We ran PET-MAD-S 1.6+D3(BJ) (machine-learned potential) on CdSiN2 [I-42d] (+1.2% biaxial strain in the (001) plane) and found that its wavenumber of the lowest-lying optical phonon at the Brillouin zone centre (negative if imaginary) is 126.3 1/cm.
We ran HSE on scheelite yttrium orthoniobate and found that its V/N is 12.3 Å³ per atom. Experimentally, YNbO4 (C2/c) has a volume of 12.22 Å³/atom (diffraction).
We ran HSE on Zr2Nb2Zn [I4/mmm] and found that its calculated band gap E<sub>g</sub> is 0.00 eV.
We ran r²SCAN on tetragonal In<sub>2</sub>PN [P-4m2, #115] (remark: doubtful: two programs disagree under PBEsol; metallic, and in good metals electrons carry most of the heat; the lattice part leaves out scattering by electrons, so may be too high) and found that its c-axis κ<sub>lat</sub> at 300 K is 28.82 W/m-K.
We ran PET-MAD-S 1.6 (machine-learned potential) on tetragonal SrPtAs [I4<sub>1</sub>md, #109] and found that its formation enthalpy is -1.17 eV atom⁻¹.
When B11 TiCu is calculated with DFT-LDA, the wavenumber of the lowest-lying optical phonon at the Brillouin zone centre (negative if imaginary) is 197.6 1/cm.
We ran r²SCAN on Ga2MoVSc2 [P-4m2, #115] (remark: doubtful) and found that its net magnetization is 0.10 μB/atom.
When cubic BaSrInAsO<sub>6</sub> [F-43m, #216] is calculated with r2SCAN+D3(BJ)-ATM, the m<sub>e</sub>* is 0.19 mₑ.